DFT results

1. Bi₃AsS₆ in P2₁/m: r2SCAN+rVV10 (remark: has imaginary modes; without LO-TO splitting) maximum zone-center phonon frequency (no LO-TO splitting) 360 cm^-1
2. MgCaP₂Se₆ in R3: r2SCAN+rVV10 (remark: without LO-TO splitting) maximum zone-center phonon frequency (no LO-TO splitting) 484 cm^-1
3. double perovskite ReBa₂NaO₆: DFT-r2SCAN (remark: has imaginary modes; without LO-TO splitting) maximum zone-center phonon frequency (no LO-TO splitting) 837 cm^-1
4. Bi₂Ba₄O in I4/mmm: r2SCAN+rVV10 (remark: has imaginary modes; without LO-TO splitting) maximum zone-center phonon frequency (no LO-TO splitting) 202 cm^-1
5. Al₄NiYGe₂ in R3̄m: DFT-r2SCAN (remark: without LO-TO splitting) maximum zone-center phonon frequency (no LO-TO splitting) 344 cm^-1
6. Mn₂CaO₆ in C2/m: r2SCAN+U (remark: without LO-TO splitting) maximum zone-center phonon frequency (no LO-TO splitting) 682 cm^-1
7. Sc2Se3 in C2/m: DFT-r2SCAN (remark: without LO-TO splitting) maximum zone-center phonon frequency (no LO-TO splitting) 304 cm^-1
8. GaNiSm₃S₇ in P6₃: DFT-r2SCAN (remark: without LO-TO splitting) maximum zone-center phonon frequency (no LO-TO splitting) 385 cm^-1
9. Ga₂BaSiSe₆ in P1: r2SCAN+rVV10 (remark: without LO-TO splitting) maximum zone-center phonon frequency (no LO-TO splitting) 436 cm^-1
10. KRb₃S₂ in P4̄m2: r2SCAN+rVV10 (remark: without LO-TO splitting) maximum zone-center phonon frequency (no LO-TO splitting) 187 cm^-1
11. Ba2Y2Mn4O11 in Cmmm: r2SCAN+U (remark: has imaginary modes; without LO-TO splitting) maximum zone-center phonon frequency (no LO-TO splitting) 734 cm^-1
12. TaSr₃As₃O in Pnma: r2SCAN+rVV10 (remark: without LO-TO splitting) maximum zone-center phonon frequency (no LO-TO splitting) 677 cm^-1
13. YNiPb in Pnma: DFT-r2SCAN (remark: without LO-TO splitting) maximum zone-center phonon frequency (no LO-TO splitting) 189 cm^-1
14. β-BeO: DFT-r2SCAN (remark: without LO-TO splitting) maximum zone-center phonon frequency (no LO-TO splitting) 996 cm^-1; vs observed: BeO (bromellite, P63mc): highest zone-centre phonon 1097 cm⁻¹ (Raman)
15. HfBa₂Se₄ in I4/mmm: r2SCAN+rVV10 (remark: without LO-TO splitting) maximum zone-center phonon frequency (no LO-TO splitting) 242 cm^-1
16. FeMo2O8(O2) in P-1: r2SCAN+rVV10 (remark: without LO-TO splitting) maximum zone-center phonon frequency (no LO-TO splitting) 1598 cm^-1
17. BaMgSn in Pnma: DFT-r2SCAN (remark: without LO-TO splitting) maximum zone-center phonon frequency (no LO-TO splitting) 217 cm^-1
18. Cr₂ZnSe₂S₂ in F4̄3m: DFT-r2SCAN (remark: without LO-TO splitting) maximum zone-center phonon frequency (no LO-TO splitting) 361 cm^-1
19. beta-Al2Te3 in P21/c: r2SCAN+rVV10 (remark: without LO-TO splitting) maximum zone-center phonon frequency (no LO-TO splitting) 390 cm^-1
20. SnSe in P2₁/m: r2SCAN+rVV10 (remark: without LO-TO splitting) maximum zone-center phonon frequency (no LO-TO splitting) 165 cm^-1
21. NaFe(SO4)F in C2/c: r2SCAN+U (remark: has imaginary modes; without LO-TO splitting) maximum zone-center phonon frequency (no LO-TO splitting) 1146 cm^-1
22. CdS in P6₃mc: r2SCAN+rVV10 (remark: without LO-TO splitting) maximum zone-center phonon frequency (no LO-TO splitting) 301 cm^-1; vs observed: CdS (F-43m): highest zone-centre phonon 246 cm⁻¹ (film, 4.1 nm, 100 K, in situ resonant Raman)
23. NaLaMgTeO6 in P21/m: DFT-r2SCAN (remark: has imaginary modes; without LO-TO splitting) maximum zone-center phonon frequency (no LO-TO splitting) 811 cm^-1
24. SnC₂O₄ in C2/c: r2SCAN+rVV10 (remark: without LO-TO splitting) maximum zone-center phonon frequency (no LO-TO splitting) 1653 cm^-1
25. Ru₃Ta in I4/mmm: DFT-r2SCAN (remark: without LO-TO splitting) maximum zone-center phonon frequency (no LO-TO splitting) 220 cm^-1
26. TlIO₄ in I4₁/a: DFT-r2SCAN (remark: without LO-TO splitting) maximum zone-center phonon frequency (no LO-TO splitting) 824 cm^-1
27. ScYGe₂O₇ in C2: DFT-r2SCAN (remark: without LO-TO splitting) maximum zone-center phonon frequency (no LO-TO splitting) 913 cm^-1
28. MnMgAg₂O₄ in P2/m: r2SCAN+U (remark: without LO-TO splitting) maximum zone-center phonon frequency (no LO-TO splitting) 647 cm^-1
29. KSrCO₃F in P6̄m2: DFT-r2SCAN (remark: without LO-TO splitting) maximum zone-center phonon frequency (no LO-TO splitting) 1441 cm^-1
30. BiScS2 in C2/c: r2SCAN+rVV10 (remark: has imaginary modes; without LO-TO splitting) maximum zone-center phonon frequency (no LO-TO splitting) 363 cm^-1
31. UCdBa₂O₆ in Fm3̄m: DFT-r2SCAN (remark: has imaginary modes; without LO-TO splitting) maximum zone-center phonon frequency (no LO-TO splitting) 765 cm^-1
32. ZnCd₃O₄ in Cmmm: DFT-r2SCAN (remark: has imaginary modes; without LO-TO splitting) maximum zone-center phonon frequency (no LO-TO splitting) 502 cm^-1